DFT results

Within DFT-PBEsol, orthorhombic CsPbBr$_3$(010) surface [Pnma] (film 9.1 angstroms in thickness) is found to have an ionisation energy of 5.9 eV. Measurements on CsPbBr3 (Pnma) find an ionisation energy of 5.8 eV (film).

A (110) film of InAs (about 9 Å thick, with Sb for the outermost As) was studied in PBE+D3, where its ionisation energy equals 4.4 eV.

The (11-20) surface of Cd3S2Se [P3m1] (6.4 Å film) was studied in hybrid DFT (HSE06), where its ionisation energy equals 6.4 eV.

Within PBEsol+D3(BJ), B1 MgO(110) surface (film 9.0 angstroms in thickness) is found to have an ionisation energy of 4.4 eV. Experimentally, MgO (Fm-3m) has an ionisation energy of 9.1 eV (UPS).

A 2D slab of Al$_5$InTe$_3$Se$_3$ was studied in HSE06@PBE (remark: doubtful), where its ionisation energy equals 5.7 eV.

A 2D slab of Zn$_2$PBr [R3m] (3 ML) was studied in revPBE+D3(BJ) (remark: doubtful), where its ionisation energy equals 4.1 eV.

InGa$_2$Al$_2$Sb$_5$(11$\bar{2}$0) surface [R3m] (film 4.5 angstroms in thickness) was studied in PBE+D3, where its ionisation energy equals 4.8 eV.

Mg$_2$PCl(11$\bar{2}$0) surface [P3m1] (film 11.9 angstroms in thickness) was studied in DFT-PBE, where its ionisation energy equals 5.0 eV.

zincblende SnC(110) surface (8.9 Å slab, dangling bonds saturated with H) was studied in DFT-PBE, where its ionisation energy equals 4.5 eV.

A 2D slab of H$_2$Al$_2$SO$_3$ was studied in DFT-PBEsol (remark: doubtful), where its ionisation energy equals 2.8 eV.

4H-SiC(10$\bar{1}$0) surface [P6$_3$mc] (8.0 Å slab, dangling bonds saturated with H) was studied in DFT (LDA), where its ionisation energy equals 5.0 eV.

Within r2SCAN+D3(BJ), a 2D slab of Mo$_3$Se$_5$Te [Cm] (thickness 1 layer) (remark: doubtful) is found to have an ionisation energy of 5.3 eV.

The (11-20) surface of wurtzite AlSb [P63mc] (4.4 Å film) was studied in DFT (r2SCAN), where its ionisation energy equals 5.5 eV. In the lab, AlSb (phase not stated) shows an ionisation energy of 5.22 eV (photothreshold).

double perovskite Ba$_2$CaMoO$_6$(110) surface (film 8.8 angstroms in thickness) was studied in PW91, where its ionisation energy equals 4.9 eV.

YGaO$_3$(001) surface [C2/m] (film 6.0 angstroms in thickness) was studied in HSE06@PBE, where its ionisation energy equals 7.7 eV.

Within vdW-DF, a 2D slab of Sn$_5$ZnO$_6$ [Pmm2] (2 ML) (remark: doubtful) is found to have an ionisation energy of 4.0 eV.

Within DFT-PBEsol, vacancy-ordered double perovskite Cs$_2$SnCl$_6$(110) surface [Fm$\bar{3}$m] (film 14.6 angstroms in thickness) is found to have an ionisation energy of 7.2 eV.

A sheet of InGaSe2 [Cm] (1 layer) was studied in r2SCAN+D3(BJ) (remark: doubtful), where its ionisation energy equals 6.2 eV.

Within DFT (LDA), MnZnSe$_2$(11$\bar{2}$0) surface [P3m1] (film 6.1 angstroms in thickness) is found to have an ionisation energy of 5.0 eV.

The (010) surface of Zn3S2Se [Imm2] (5.8 Å film) was studied in DFT (r2SCAN), where its ionisation energy equals 5.9 eV.

A 2D slab of WMoS$_3$Te was studied in DFT (LDA) (remark: doubtful), where its ionisation energy equals 6.1 eV.

Within PBEsol+D3, a 2D slab of SnO [Pmn2$_1$] (thickness 1 layer) is found to have an ionisation energy of 5.4 eV. Measurements on SnO (P4/nmm) find an ionisation energy of 4.65 eV (film, p-type, measured in air, photoelectron spectroscopy in air).

A 2D slab of Janus SnSSe [P3m1] (3 ML) was studied in vdW-DF2 (remark: doubtful), where its ionisation energy equals 6.5 eV.

Within DFT-PBE, CdZn$_3$O$_4$(11$\bar{2}$0) surface [P3m1] (film 6.7 angstroms in thickness) is found to have an ionisation energy of 5.9 eV.